Calculated properties

At the RS-DDH level, B4Se4ClF3 [Amm2, #38] shows a calculated band gap of 4.1 eV.

Experiment gives MgLa (Pm-3m) a volume of 31.29 Å³/atom (diffraction). At the mBEEF level, MgLa [P4/nmm, #129] shows a volume of 30 Å³ per atom.

According to WC, BaCdSn [P6_3/mmc, #194] has a lowest optical phonon at the zone centre (negative if imaginary) of -38.43 cm⁻¹.

At the HSE06 level, Ca2In3GaTe8 [Pm, #6] ((010) in-plane biaxial strain of +3.6%) shows a calculated band gap of 1.5 eV.

At the WC level, CuPbSb [P2_13, #198] shows a density of states within about 0.4 eV of the Fermi level of 0.541 states/eV per atom.

According to HSE06, LaZrBi [P4/nmm, #129] has a density of states within about 0.4 eV of the Fermi level of 0.720 states/eV per atom.

According to r²SCAN, NbMo3 [Immm, #71] has a lattice constant a of 3.182 Å, a lattice constant b of 4.497 Å, a lattice constant c of 9.031 Å, a density of 9.786 g/cm³, a mean distance to the nearest neighbour of 2.743 Å and a mean distance from Nb to its 8 nearest neighbours of 2.769 Å.

At the PBEsol level, TaNbVN3 [P3, #143] shows a formation energy of -1.2 eV per atom.